When a Cd-on-In substitution in InAl2P3 (P3m1, No. 156) (under -2.4% of biaxial strain in the (0001) plane ({111} on the underlying cubic axes), 1 in 4) is calculated with DFT-PBEsol, the lattice parameter a is 3.866 Å, the unit-cell parameter c is 9.903 Å, the mean distance between the dopant and its 4 nearest neighbours is 2.483 Å and the change in average atomic volume is 0.487 %. We ran DFT-PBEsol on a Li-on-Na substitution in rock-salt NaH (1 in 16) and found that its lattice parameter a is 4.750 Å, its mean distance between the dopant and its 6 nearest neighbours is 2.253 Å and its change in average atomic volume is -2.526 %. When HfNbC2 (R-3m) is calculated with DFT-PBEsol, the lattice parameter a is 3.195 Å, the unit-cell parameter c is 15.71 Å, the density is 10.59 g/cm^3, the mean nearest-neighbour (NN) spacing is 2.249 Å and the minimum nearest-neighbour distance is 2.236 Å. We ran DFT-PBE on SbAs (C2/m, No. 12) and found that its lattice parameter a is 7.793 Å, its unit-cell parameter b is 4.117 Å, its unit-cell parameter c is 7.085 Å, its density is 6.065 g/cm^3, its mean nearest-neighbour (NN) spacing is 2.675 Å and its mean interatomic distance between antimony and its 6 nearest neighbouring atoms is 3.081 Å. When SbAs (allemontite, R-3m) is measured, the density is 6 g/cm³. We ran DFT-PBE on a (11-20) film of CaSi2 (about 8 Å thick) and found that its lattice parameter a is 4.927 Å, its unit-cell parameter b is 6.738 Å, its mean nearest-neighbour (NN) spacing is 2.654 Å and its thickness d from the bottommost to the topmost atom is 6.371 Å. We ran DFT-PBE on a Mn-on-Ti substitution in C54 TiSi2 (1 in 12) and found that its lattice parameter a is 4.770 Å, its unit-cell parameter b is 8.215 Å, its unit-cell parameter c is 8.534 Å, its mean distance between the dopant and its 10 nearest neighbours is 2.628 Å and its change in average atomic volume is -1.659 %. When WMo3Se4Te4 (P3m1) is calculated with rVV10, the lattice parameter a is 3.472 Å and the unit-cell parameter c is 27.41 Å. When a Si-on-Sb substitution in Ag3Sb (Pmmn, No. 59) (under +2% of biaxial strain in the (010) plane, 25% Si) is calculated with DFT-PBEsol, the lattice parameter a is 4.893 Å, the unit-cell parameter b is 5.678 Å, the unit-cell parameter c is 5.356 Å, the mean distance between the dopant and its 12 nearest neighbours is 2.916 Å and the change in average atomic volume is -1.931 %. When Y2CoAgBi2 (R3m, No. 160) is calculated with DFT-PBEsol, the lattice parameter a is 4.643 Å and the unit-cell parameter c is 22.69 Å. When Bi3SbSeTe5 (Cm, No. 8) is calculated with DFT-PBEsol, the lattice parameter a is 20.19 Å, the unit-cell parameter b is 4.306 Å, the unit-cell parameter c is 7.470 Å, the density is 7.549 g/cm^3, the mean nearest-neighbour (NN) spacing is 3.008 Å and the β angle of the conventional unit cell is 96.80 degrees. We ran DFT-PBE on GeSiCSn (P3m1, No. 156) and found that its lattice parameter a is 3.750 Å, its unit-cell parameter c is 6.243 Å, its density is 5.055 g/cm^3, its mean nearest-neighbour (NN) spacing is 2.120 Å and its minimum nearest-neighbour distance is 1.920 Å. We ran DFT-PBEsol on ordered SnGe1.5Si0.5N4 (Cm, No. 8) and found that its lattice parameter a is 10.29 Å, its unit-cell parameter b is 5.943 Å and its unit-cell parameter c is 6.001 Å. We ran DFT-PBEsol on zinc-blende CdS (F-43m, No. 216) and found that its lattice parameter a is 5.820 Å, its density is 4.868 g/cm^3, its mean nearest-neighbour (NN) spacing is 2.520 Å and its mean interatomic distance between sulfur and its 4 nearest neighbouring atoms is 2.520 Å. As measured, CdS (F-43m) has a = 5.818 Å and a density of 4.82 g/cm³ (cubic). We ran DFT-PBE on a Si-on-C substitution (site 3 of 3) in Ta2Nb4C3N3 (P3m1, No. 156) (16.7% Si) and found that its lattice parameter a is 3.031 Å, its unit-cell parameter c is 17.25 Å, its mean distance between the dopant and its 6 nearest neighbours is 2.786 Å and its change in average atomic volume is 4.166 %. When an As-on-Sn substitution in ordered Sn0.125Ge0.875 (Cm, No. 8) (1 in 4) is calculated with DFT-PBEsol, the lattice parameter a is 15.11 Å, the unit-cell parameter b is 4.074 Å, the unit-cell parameter c is 7.100 Å, the mean distance between the dopant and its 4 nearest neighbours is 2.521 Å and the change in average atomic volume is -1.025 %. We ran PBE+D3(BJ) on a Cl-on-Se substitution (site 1 of 3) in ordered SbTe0.5Se0.5 (P3m1, No. 156) (1 in 12) and found that its lattice parameter a is 4.211 Å, its unit-cell parameter c is 22.69 Å, its mean distance between the dopant and its 3 nearest neighbours is 2.924 Å and its change in average atomic volume is 0.334 %.